{"compound": "Ti2W3", "space_group": "C2/m, No. 12", "method": "DFT-PBEsol", "enthalpy of formation [eV per atom]": -0.1}
{"compound": "copper(II) aluminate", "space_group": "Fd-3m, No. 227", "experiment": "formation enthalpy -1824 kJ/mol, or -2.701 eV/atom (powder, DSC of the reaction with CO)", "method": "r²SCAN+D3(BJ)", "enthalpy of formation [eV per atom]": -2.6}
{"compound": "LiBiCl6", "space_group": "R-3, No. 148", "method": "DFT-PBEsol", "enthalpy of formation [eV per atom]": -0.8}
{"compound": "HfZrTiN3", "space_group": "P3m1, No. 156", "method": "DFT (LDA)", "remark": "doubtful: it includes the strain energy of another functional's geometry", "enthalpy of formation [eV per atom]": -2.1}
{"compound": "ordered ZnSe0.5Te0.5", "space_group": "P3m1, No. 156", "method": "DFT (LDA)", "enthalpy of formation [eV per atom]": -0.5}
{"compound": "In3AlP3Bi", "space_group": "Amm2", "method": "DFT-PBE", "enthalpy of formation [eV per atom]": 0.0}
{"compound": "ordered Hf0.25Zr0.25Ti0.5O2", "space_group": "I-4, No. 82", "method": "DFT (LDA)", "remark": "doubtful: it includes the strain energy of another functional's geometry", "enthalpy of formation [eV per atom]": -3.6}
{"compound": "boron nitride", "space_group": "P-6m2, No. 187", "experiment": "BN (phase not stated): formation enthalpy -60.7 kcal/mol (powder, 298 K, combustion calorimetry)", "method": "PET-OMAD-S (machine-learned potential)", "remark": "doubtful: it includes the strain energy of another functional's geometry", "enthalpy of formation [eV per atom]": -1.4}
{"compound": "GeHf5N8", "space_group": "I-4", "method": "revPBE", "enthalpy of formation [eV per atom]": -1.3}
{"compound": "ScMg2TaO6", "space_group": "Pmm2, No. 25", "method": "DFT-PBEsol", "enthalpy of formation [eV per atom]": -2.8}
{"compound": "zinc silicon nitride", "space_group": "P-6m2, No. 187", "method": "PBE+D3(BJ)", "enthalpy of formation [eV per atom]": 0.4}
{"compound": "ZrHf2NbN4", "space_group": "Cmmm, No. 65", "method": "DFT-PBEsol", "enthalpy of formation [eV per atom]": -1.7}
{"compound": "MnPtS4", "space_group": "P2/m", "method": "rev-vdW-DF2", "enthalpy of formation [eV per atom]": -0.5}
{"compound": "HfMoO4", "space_group": "Pc", "method": "DFT-PBE", "enthalpy of formation [eV per atom]": -2.6}
{"compound": "Cr2OSI2", "space_group": "Pmm2, No. 25", "method": "DFT (LDA)", "enthalpy of formation [eV per atom]": -0.9}
{"compound": "GaBNAs", "space_group": "P-6m2, No. 187", "method": "DFT (LDA)", "enthalpy of formation [eV per atom]": 0.1}
{"compound": "MnPtO3", "space_group": "R-3, No. 148", "method": "PBE+U", "enthalpy of formation [eV per atom]": -1.4}
{"compound": "MoAsBr", "space_group": "P-6m2", "method": "TPSS", "remark": "doubtful: it includes the strain energy of another functional's geometry", "enthalpy of formation [eV per atom]": 0.0}
{"compound": "silver gallate", "space_group": "R3m, No. 160", "method": "DFT (LDA)", "enthalpy of formation [eV per atom]": -1.2}
{"compound": "ordered In0.75Ga0.25Se", "space_group": "P3m1, No. 156", "method": "PBE+D3(BJ)", "enthalpy of formation [eV per atom]": -0.5}
{"compound": "PtCuAlAs", "space_group": "Pmn2_1, No. 31", "method": "DFT-PBEsol", "remark": "doubtful: it includes the strain energy of another functional's geometry", "enthalpy of formation [eV per atom]": -0.3}
{"compound": "K8SeO3", "space_group": "Pm-3m", "method": "MACE-MPA-0+D3(BJ) (machine-learned potential)", "enthalpy of formation [eV per atom]": -1.1}
{"compound": "WReSSe3", "system": "free-standing 2D crystal", "method": "PET-OMat-S (machine-learned potential)", "enthalpy of formation [eV per atom]": -0.4}
{"compound": "WMoCSi", "space_group": "P3m1, No. 156", "method": "DFT-PBEsol", "enthalpy of formation [eV per atom]": -0.1}